{"compound": "GaCuLa2Si", "space_group": "Cmcm, #63", "method": "r2SCAN meta-GGA", "average volume per atom [Å³ per atom]": 24}
{"compound": "ZnSbO2Br", "space_group": "Cmcm", "method": "r²SCAN+D4", "average volume per atom [Å³ per atom]": 22}
{"compound": "PtBaP", "space_group": "P-6m2, #187", "method": "r2SCAN meta-GGA", "average volume per atom [Å³ per atom]": 24}
{"compound": "ordered Cs0.5Rb0.5LiO", "space_group": "C2/m, #12", "method": "optB86b-vdW", "average volume per atom [Å³ per atom]": 18}
{"compound": "ZnNiLa", "space_group": "P-62m, #189", "method": "r2SCAN meta-GGA", "average volume per atom [Å³ per atom]": 20}
{"compound": "B1 CeN", "method": "r2SCAN meta-GGA", "average volume per atom [Å³ per atom]": 16, "observed": "volume = 15.73 Å³/atom (diffraction)"}
{"compound": "Pb8Zn3F22", "space_group": "P1", "method": "r2SCAN meta-GGA", "average volume per atom [Å³ per atom]": 15}
{"compound": "LiB", "space_group": "R-3m, #166", "method": "r²SCAN+rVV10", "average volume per atom [Å³ per atom]": 11}
{"compound": "ThHCl", "space_group": "R-3m", "method": "r²SCAN+rVV10", "average volume per atom [Å³ per atom]": 20}
{"compound": "YOF", "space_group": "P-3m1, #164", "method": "r2SCAN meta-GGA", "average volume per atom [Å³ per atom]": 14, "observed": "YOF (R-3m): volume = 13.10 Å³/atom (diffraction)"}
{"compound": "IrCoNa2S4", "space_group": "P2/m, #10", "method": "r²SCAN+rVV10", "average volume per atom [Å³ per atom]": 17}
{"compound": "cubic perovskite FeBaO3", "method": "r²SCAN+U", "average volume per atom [Å³ per atom]": 12, "observed": "FeBaO3 (R3m): volume = 13.08 Å³/atom (293 K, diffraction)"}
{"compound": "zincblende BePo", "space_group": "F-43m, #216", "method": "HSE06 hybrid DFT", "average volume per atom [Å³ per atom]": 25}
{"compound": "InNi2Tb5", "space_group": "I4/mcm, #140", "method": "r2SCAN meta-GGA", "average volume per atom [Å³ per atom]": 25}
{"compound": "ω-Hf", "method": "r2SCAN meta-GGA", "average volume per atom [Å³ per atom]": 22, "observed": "Hf (P63/mmc): volume = 22.38 Å³/atom (diffraction)"}
{"compound": "PbPdHf", "space_group": "P4/nmm, #129", "method": "r²SCAN+rVV10", "average volume per atom [Å³ per atom]": 22}
{"compound": "Ni2B2O", "space_group": "I4/mmm", "method": "GGA-PBE", "average volume per atom [Å³ per atom]": 11}
{"compound": "RhLa2Si", "space_group": "Amm2, #38", "method": "r2SCAN meta-GGA", "average volume per atom [Å³ per atom]": 25}
{"compound": "Ti3As4Se2S4", "space_group": "P-3m1, #164", "method": "r2SCAN meta-GGA", "average volume per atom [Å³ per atom]": 23}
{"compound": "Pt4Pd2Si3", "space_group": "C2/m, #12", "method": "r2SCAN meta-GGA", "average volume per atom [Å³ per atom]": 15}
{"compound": "HfTeO4", "space_group": "P2_1/c, #14", "method": "r²SCAN+D4", "average volume per atom [Å³ per atom]": 13}
{"compound": "K2PtS2", "space_group": "Immm", "method": "r²SCAN+rVV10", "average volume per atom [Å³ per atom]": 24, "observed": "volume = 23.82 Å³/atom (diffraction)"}
{"compound": "La2GeCl2", "space_group": "P-3m1", "method": "r²SCAN+rVV10", "average volume per atom [Å³ per atom]": 29}
{"compound": "Rh3CeB2", "space_group": "P6/mmm, #191", "method": "r2SCAN meta-GGA", "average volume per atom [Å³ per atom]": 13, "observed": "volume = 13.34 Å³/atom (diffraction)"}
{"compound": "LiBaP", "space_group": "P-6m2", "method": "r2SCAN meta-GGA", "average volume per atom [Å³ per atom]": 25}
{"compound": "ThCeAsTe2", "space_group": "Cmcm, #63", "method": "r2SCAN meta-GGA", "average volume per atom [Å³ per atom]": 33}
{"compound": "HgU2O7", "space_group": "R-3m", "method": "r²SCAN+rVV10", "average volume per atom [Å³ per atom]": 13}
{"compound": "Ga2Co2Bi2O9", "space_group": "Pbam, #55", "method": "r²SCAN+U", "average volume per atom [Å³ per atom]": 12}
{"compound": "Ir2W", "space_group": "Cm, #8", "method": "DFT-LDA", "average volume per atom [Å³ per atom]": 14}
{"compound": "ZnBa2O2Cl2", "space_group": "I4/mmm, #139", "method": "r2SCAN meta-GGA", "average volume per atom [Å³ per atom]": 20}
{"compound": "HgNa2Cl4", "space_group": "Pbam, #55", "method": "r²SCAN+rVV10", "average volume per atom [Å³ per atom]": 23}
{"compound": "NaCl·H2O", "space_group": "Pmma", "method": "r²SCAN+rVV10", "average volume per atom [Å³ per atom]": 14}